PET-MAD-S 1.6 (machine-learned potential) run on Y3CuAg2Sn3 [P-62m, no. 189] finished: shear modulus (Hill average) = 33.69 GPa, Young's modulus (Hill average) = 88.17 GPa, elastic constant C11 = 120.0 GPa, elastic constant C12 = 46.13 GPa, elastic constant C13 = 64.25 GPa, elastic constant C33 = 101.6 GPa
PBEsol+U run on BaCuNiF6 [C2, no. 5] (remark: doubtful: the run may have ended in a false, metastable or unconverged electronic or spin state) finished: largest spin moment on one atom = 1.788 μB
BLYP run on La2Te2HF [P-6m2, no. 187] finished: formation energy = -2.07 eV/atom
DFT (r2SCAN) run on Zr3In2Ga [P4/mmm, no. 123], uniaxial [100] strain of -0.75% finished: computed band gap = 0.00 eV
DFT (r2SCAN) run on Ba2FeBiO6 [Fm-3m, no. 225] (remark: not the ground state) finished: density of states within about 0.2 eV of the Fermi level = 0.131 states/eV per atom, spin polarisation near the Fermi level = 41.87 %, largest spin moment on one atom = 2.991 μB
DFT (r2SCAN) run on Sc3CoIn2 [P4/mmm, no. 123], at 15 GPa finished: magnetic moment = 0.03 μB/atom
DFT-PBEsol run on chalcopyrite silver thiogallate, (110) biaxial strain, ε = -1.6% finished: computed band gap = 1.02 eV [measured: unstrained AgGaS2 (I-42d): band gap 2.62 eV (298 K)]
PET-OMat-S+D3(BJ) (machine-learned potential) run on CdI2-type SiS2 [P-3m1] finished: bulk modulus = 51 GPa
r2SCAN+D3(BJ) run on C24H20ClNO2Se2 [P-1] finished: shear modulus (Hill average) = 3.62 GPa, Young's modulus (Hill average) = 9.43 GPa, Poisson's ratio (Hill average) = 0.304
LAK run on RhCo2Pt2Al5 [P4/mmm, no. 123] (remark: doubtful: it includes the strain energy of another functional's geometry) finished: formation energy = -0.78 eV/atom
DFT (r2SCAN) run on CaCu2O3 [Cmmm, no. 65] (remark: doubtful: it includes the strain energy of another functional's geometry) finished: formation energy = -1.49 eV/atom
DFT (r2SCAN) run on CrMn2Co [Fm-3m, no. 225], (110) biaxial strain, ε = +1.6% finished: magnetic moment = 2.80 μB/atom
DFT (r2SCAN) run on Sr2Mo3O8 [C2/m, no. 12] finished: formation energy = -2.45 eV/atom
MACE-MPA-0 (machine-learned potential) run on PtCo2Ge2 [P4/mbm] finished: lowest optical phonon at the zone centre (negative if imaginary) = 30.82 cm⁻¹
hybrid DFT (HSE06) run on semseyite (Pb9Sb8S21) finished: lattice constant a = 13.70 Å, lattice constant b = 12.08 Å, lattice constant c = 25.80 Å, density = 5.634 g/cm³, mean distance to the nearest neighbour = 2.536 Å, β of the conventional cell = 104.1 ° [measured: a = 13.63, b = 11.969, c = 24.58 Å (single crystal, 293 K, single-crystal X-ray diffraction, on the paper's own axes), density 6.08 g/cm³ (semseyite)]
DFT (r2SCAN) run on FeCu2 [P21/m] (remark: not the ground state) finished: magnetic moment = 0.00 μB/atom